DFT results

Within PET-OMat-S (machine-learned potential), V2TaSiC4 (P3m1) ((10-10) biaxial strain, ε = -2%) is found to have a volume of 11.7 Å³ per atom.
Sn3MgS2Se2 (R-3m) was studied in BEEF-vdW, where its density of states within about 0.2 eV of the Fermi level equals 0.034 states/eV per atom.
AlCsTe2 (Ama2) was studied in DFT-HSE06, where its calculated band gap equals 2.74 eV.
hcp Cd (P63/mmc) (-2.25% uniaxial strain along [11-20], other dimensions held) was studied in MACE-MPA-0 (machine-learned potential), where its lowest optical phonon at the zone centre (negative if imaginary) equals 30.12 cm⁻¹.
Within DFT-HSE06, Li3SbSe4 (P-43m) is found to have a calculated band gap of 2.92 eV.
Within optB88-vdW, AuGeSb (P213) (remark: doubtful) is found to have a density of states within about 0.4 eV of the Fermi level of 0.401 states/eV per atom.
Within r2SCAN+rVV10, PdPt7Ge2 (Cm) is found to have a calculated band gap of 0.00 eV.
Al4P3As (R3m) (at 6 GPa) was studied in GFN1-xTB (tight binding), where its volume equals 20.0 Å³ per atom.
Sc2PN (P4/mmm) was studied in DFT-HSE06, where its density of states within about 0.4 eV of the Fermi level equals 0.041 states/eV per atom and its highest zone-centre vibration of the computed cell equals 465.6 cm⁻¹.
Within DFT-PBEsol, In2MgCa (Fm-3m) is found to have a bulk modulus of 42 GPa.
GaRuBa2O6 (Fm-3m) was studied in PBEsol+DMFT (remark: not the ground state), where its largest lasting moment of a d shell in the paramagnet equals 2.333 μB and its largest instantaneous moment of a d shell equals 2.655 μB.
Be2ZnHgS4 (P-42m) was studied in DFT-HSE06, where its volume equals 18.2 Å³ per atom.
GaBAsSb (I212121) was studied in DFT (LDA), where its mean electron effective mass equals 0.27 electron masses.
Within DFT-PBEsol, In4CdSb4S (R3m) is found to have a volume of 32.8 Å³ per atom.
Within rev-vdW-DF2, AlSiS (R-3m) (remark: without LO-TO splitting) is found to have a highest zone-center phonon frequency of 512 cm⁻¹.
Within DFT (LDA), Pt2SiGe3 (P3m1) (on the lattice of Sn2SiGe3) (remark: doubtful: a control may not isolate what it is meant to, or may not be quite as described) is found to have a density of states within about 0.2 eV of the Fermi level of 0.429 states/eV per atom.
GaRbH (R-3m) (lattice parameters set to KGaH values) was studied in DFT-HSE06, where its density of states within about 0.2 eV of the Fermi level equals 0.035 states/eV per atom.
Within rev-vdW-DF2, TiMo2Si3 (Amm2) (+1.5% axial strain in the [010] direction) is found to have a density of states within about 0.2 eV of the Fermi level of 0.176 states/eV per atom, an energy relative to the unstrained cell of 2.944 meV/atom and a uniaxial stress, positive in tension of 4.322 GPa.
Al2Se5 (I4/m) was studied in DFT-r2SCAN, where its lattice constant a equals 7.428 Å, its lattice constant c equals 6.403 Å, its density equals 4.220 g/cm³, its mean distance to the nearest neighbour equals 2.453 Å, its shortest distance from Se to its first shell of neighbours equals 2.416 Å and its longest distance from Se to its first shell of neighbours equals 2.675 Å.
Within DFT-PBEsol, ordered MgSn2TeS0.5Se1.5 (Cm) is found to have a density of 5.628 g/cm³, a mean distance to the nearest neighbour of 2.856 Å, a lattice constant a of 21.71 Å, a lattice constant b of 4.162 Å, a lattice constant c of 7.257 Å and a β of the conventional cell of 109.5 °.
ordered LiScS0.5Te1.5 (C2) (lattice parameters set to Li2In2STe3 values) was studied in DFT-PBEsol, where its calculated smallest direct gap equals 1.905 eV.
CuK2F2Br2 (C2/m) was studied in r2SCAN+rVV10 (remark: doubtful), where its hole mass (harmonic mean over directions) equals 1.474 m_e.
As measured, AlTi (γ, P4/mmm) has a bulk modulus of 111 GPa. gamma-AlTi (P4/mmm) was studied in DFT-r2SCAN, where its bulk modulus equals 122 GPa.
CsMg4PAs2 (P4/mmm) was studied in DD-PBE0, where its calculated band gap equals 2.16 eV.
Within rVV10, InYSb2S8 (C2/m) is found to have a shear modulus (Hill average) of 16.72 GPa, a Young's modulus (Hill average) of 43.29 GPa, a highest zone-centre vibration of the computed cell of 303.0 cm⁻¹, an energy of mixing from InSbS4 and YSbS4 in the P2/m structure of 11.10 meV/atom and a Poisson's ratio (Hill average) of 0.295.
In experiments on MgBaC2O6 (R-3c), the formation enthalpy is -2351 kJ/mol (298.15 K, temperature dependence of the solubility product). Within RPA@r2SCAN, MgBaC2O6 (R-3) is found to have a formation energy of -2.33 eV per atom.
Y2RuSi (Amm2) was studied in HISS, where its calculated band gap equals 0.00 eV.
Within DFT-HSE06, L12 PdPt3 is found to have a volume of 15.0 Å³ per atom.
Within DFT (LDA), InAgCs2Cl6 double perovskite is found to have a calculated band gap of 0.64 eV.
Ga2CuLiSe3S (P1) was studied in HSEsol, where its mean electron effective mass equals 0.18 electron masses.
Ga2Se2Te (R-3m) ((0001) biaxial strain, ε = +0.5%) was studied in SCAN, where its density of states within about 0.2 eV of the Fermi level equals 0.271 states/eV per atom.
Mo2V3 (Fmmm) was studied in GAM, where its volume equals 14.3 Å³ per atom.